Calculated properties

compound & symmetry & functional & remark & maximum local spin moment [μ_B] & measured \\
\hline
ThCr2Si2-type LaCo2P2 & - & DFT-LDA & doubtful: the smearing may have much effect on the result & 0.000 & ordered moment = 0.44 μB (tetragonal ThCr2Si2-type, for Co, neutron powder diffraction) \\
cubic BaFeO3 & No. 221 & HSE06 hybrid DFT & - & 3.733 & - \\